First-principles data

Task: estimate the AM05 result for halite (ClNa) (remark: without LO-TO splitting).
Answer: maximum zone-center phonon frequency (no LO-TO splitting) 151 cm⁻¹
Experiment gives ClNa (Fm-3m) a highest zone-centre phonon of 164 cm⁻¹ (film, far-infrared transmission).

Q: What does r2SCAN+rVV10 give for cubic O2Zr (remark: without LO-TO splitting)?
A: The maximum zone-center phonon frequency (no LO-TO splitting) is 579 cm⁻¹.
In experiments on O2Zr (monoclinic, P21/c), the highest zone-centre phonon is 757 cm⁻¹ (highest Raman-active mode, Raman spectroscopy).

Task: estimate the r2SCAN meta-GGA result for delafossite CuInO2 (remark: without LO-TO splitting).
Answer: maximum zone-center phonon frequency (no LO-TO splitting) 671 cm⁻¹
As measured, it has a highest zone-centre phonon of 678 cm⁻¹ (3-layer polytype, powder, Raman).

Q: What does r2SCANh give for skutterudite As3Co in Im-3, cubic (remark: without LO-TO splitting)?
A: The maximum zone-center phonon frequency (no LO-TO splitting) is 331 cm⁻¹.